First-principles data

Compound & Symmetry & Case & lab value & Theory & Remark & Highest zone-center phonon frequency [cm-1] \\
\hline
ZrAgAl₂ & No. 123 & - & - & PBEsol & without LO-TO splitting & 313 \\
AgCd₂TlSe₄ & No. 121 & - & - & PET-OMAD-S (machine-learned potential) & without LO-TO splitting & 189 \\
YPtP2 & I-4m2 & - & - & SevenNet-0 (machine-learned potential) & without LO-TO splitting & 401 \\
BeO & P42/mnm & -1.2% biaxial strain in the (100) plane & unstrained BeO (bromellite, P63mc): highest zone-centre phonon = 1097 cm⁻¹ (Raman) & PBEsol & without LO-TO splitting & 984 \\
LiO & P42/mnm & +0.8% uniaxial strain along [100] & unstrained LiO (P63/mmc): highest zone-centre phonon = 790 cm⁻¹ (powder, Raman) & BLYP & without LO-TO splitting & 811 \\
Pb₂Sn₂SeSTe₂ & No. 6 & - & - & PET-MAD-S 1.6 (machine-learned potential) & without LO-TO splitting & 181 \\
Au₂In & No. 63 & - & - & PBEsol & without LO-TO splitting & 145 \\
PtRhB2 & I-4m2 & at 4.5 GPa & - & r2SCAN & without LO-TO splitting & 841 \\
Ti₂InC MAX phase & - & -2.25% [0001] uniaxial strain, lateral dimensions fixed & - & PET-OMat-S (machine-learned potential) & without LO-TO splitting & 639 \\
Na₂HgTe₂ & No. 139 & - & - & PBEsol & without LO-TO splitting & 206 \\
InAl2P2Sb & I-4m2 & - & - & r2SCAN & without LO-TO splitting & 404 \\
alpha-RuP₄ & No. 14 & - & - & LDA & without LO-TO splitting & 518 \\
BaFeO₃ & No. 221 & -1.5% (001) biaxial strain & - & BEEF-vdW & without LO-TO splitting & 440 \\
Na₃HgF₆ & No. 146 & at 8 GPa & - & PET-MAD-S 1.6 (machine-learned potential) & without LO-TO splitting & 478 \\
Ti₂WAu & No. 40 & - & - & PBEsol & without LO-TO splitting & 350 \\
CaYSi2 & Amm2 & - & - & PET-OMAD-S (machine-learned potential) & without LO-TO splitting & 360 \\